DFT results

Compound	Space group	System	Theory	Remark	Result	experiment
fcc iron	-	(331) slab	DFT-r2SCAN	-	γ_surf 2.4 J m-2	Fe (γ, Fm-3m): mean surface energy 2.15 J/m² (high temperature, near melting point)
WLaBaLiO6	No. 7	-	DFT-HSE06	-	calculated minimum vertical gap between the valence and conduction bands 4.72 eV; mass per unit volume 7.11 g/cm^3; energy relative to competing phases 23 meV atom⁻¹	-
cadmium indium selenide	No. 91	-	r2SCAN+rVV10	-	magnetization M 0.0 μB per atom	-
LiCu3	P63/mmc	(0001) surface	RPBE	relaxed again to a volume 9% larger than its try's	RPBE-calculated oxygen adsorption energy ΔE_O* 0.41 eV; CO adsorption energy using the revised PBE functional of Hammer, Hansen and Nørskov -0.54 eV; relative adsorption energy E_ad(O) − E_ad(CO) at the RPBE level 0.95 eV	-
Cu3Au-type Pt3Sc	-	no spin	DFT-r2SCAN	-	mean atomic volume 16 Å^3/atom	Pt3Sc (Pm-3m): volume 15.50 Å³/atom (diffraction)
HfBaTe2	No. 194	-	r2SCAN+rVV10	-	formation energy per atom -1.1 eV atom⁻¹	-
Ba4Ti2O7(O2)	Pmma	-	r2SCAN+rVV10	-	shear modulus G 53 GPa; Young's modulus 135 GPa	-
NbTi3C4	No. 65	interstitial hydrogen atom	DFT-r2SCAN	-	change in the cell's net magnetic moment due to a single hydrogen interstitial 0.00 μB	-
zinc germanium phosphide	No. 82	-	DFT-HSE06	-	calculated VBM–CBM gap 1.2 eV	ZnGeP2 (chalcopyrite, I-42d): band gap 2.2 eV (298 K)
Bi18Ti12La4K	No. 42	-	r2SCAN+rVV10	-	mass per unit volume 8.85 g/cm^3; energy relative to competing phases 10 meV atom⁻¹; cohesive energy of the solid 4.05 eV atom⁻¹; DOS at E_F 0.52 per eV per atom	-
CdMg2Te3	No. 58	lithium atom occupying a magnesium lattice site	the study of a defect (r2SCAN+rVV10, against HSE06's band edges, with one trapped carrier's self-interaction removed)	-	formation energy of the dopant with the Fermi level at midgap 0.14 eV	-
TiIn2ZnO6	No. 146	-	DFT-r2SCAN	-	shear modulus G 70 GPa; Young's modulus 185 GPa	-
Al2CdTiAs4	No. 82	(101) slab	DFT-r2SCAN	may be polar	γ_surf 0.9 J m-2	-
ruthenium dioxide	No. 62	(001) slab	r2SCAN+rVV10	-	γ_surf 1.1 J m-2	-
BiSiBO5	No. 144	beryllium atom occupying a boron lattice site	the study of a defect (r2SCAN, against HSE06's band edges, with one trapped carrier's self-interaction removed)	-	defect formation enthalpy at mid-gap E_F under the growth conditions most favourable to the defect -0.20 eV	-
Ni16EuBa15O32	No. 25	-	r2SCAN+U	the magnetic order is undecided	magnetization M 0.1 μB per atom	-
Al2Ru3Si2	No. 139	-	DFT-r2SCAN	-	shear modulus G 120 GPa; Young's modulus 304 GPa	-
Mg9Te2Se5S2	No. 31	-	DFT-HSE06	-	calculated VBM–CBM gap 2.3 eV	-
SnAl2HgS6	No. 81	-	r2SCAN+rVV10	-	mass per unit volume 4.01 g/cm^3; cohesive energy of the solid 3.79 eV atom⁻¹	-
CdAl2O4	Pnma	-	DFT-r2SCAN	-	mass per unit volume 5.82 g/cm^3; energy relative to competing phases 51 meV atom⁻¹; cohesive energy of the solid 5.47 eV atom⁻¹	-
LiRbO2	No. 12	-	DFT-r2SCAN	-	mean atomic volume 14 Å^3/atom	-
Al2Zn3Ni6Ge3	No. 206	-	DFT-r2SCAN	-	formation energy per atom -0.3 eV atom⁻¹	-
Ni9Cu3Ge4Si2	P-62m	(10-13) surface, no spin	DFT-r2SCAN	-	γ_surf 1.4 J m-2	-
PdIr5Ta2	No. 123	-	DFT-r2SCAN	-	mass per unit volume 19.96 g/cm^3; energy relative to competing phases 41 meV atom⁻¹; cohesive energy of the solid 7.62 eV atom⁻¹; DOS at E_F 0.35 per eV per atom	-
holmium pentaphosphide	No. 11	-	DFT-HSE06	4f levels left out	calculated VBM–CBM gap 0.7 eV	-
HfSr2GeO6	No. 87	-	DFT-r2SCAN	-	mass per unit volume 7.06 g/cm^3; energy relative to competing phases 7 meV atom⁻¹; cohesive energy of the solid 6.17 eV atom⁻¹	-
AgMg23Cd7GaO32	Cm	(110) surface	DFT-r2SCAN	-	γ_surf 1.3 J m-2	-
Zn5O10P2	No. 122	-	r2SCAN+rVV10	-	magnetization M 0.0 μB per atom	-
AlFe4Si3	No. 146	-	DFT-r2SCAN	-	bulk elastic modulus 180 GPa	-
Bi2InNaRb2	No. 72	-	r2SCAN+rVV10	-	⟨γ⟩_Wulff 0.31 J m-2; dominant facet family's share of the equilibrium crystal shape (ECS) area 41 %; flatness of the crystal's equilibrium form 1.95; elongation of the equilibrium morphology 1.02; Wulff crystal sphericity 0.87; formation energy ΔE_f for a 5 nm crystallite -0.428 eV atom⁻¹	-
Ca7Y8Mn8GeNb8O48	No. 1	-	DFT-HSE06	-	calculated E_g (with SOC) 3.15 eV	-
Fe11TiP8O32	No. 2	-	r2SCAN+U	-	max. atomic moment 3.50 μB; magnetisation μ_0M 0.00 T; magnetic energy difference ΔE = E_other − E_FM (lowest-energy other order) -14 meV per magnetic atom	-